DFT results

r2SCAN predicts that NaSmP2S6 (P21/c) (remark: 4f levels left out) has a computed least direct gap of 3.24 eV.
CAM-B3LYP predicts that Rb2AgVS4 (Fddd) (lattice parameters and atomic positions from r2SCAN+rVV10) has a computed least direct gap of 5.28 eV.
Experimentally, LuMnO3 (P63cm) has a smallest direct gap of 1.5 eV (film, direct Tauc plot). HSE06+D3 predicts that lutetium manganite (P63cm) has a computed least direct gap of 2.72 eV.
In the lab, LiGaTe2 (I-42d) shows a band gap of 2.41 eV (chalcopyrite, single crystal, 298 K). optB86b-vdW predicts that chalcopyrite lithium gallium ditelluride has a computed least direct gap of 1.63 eV.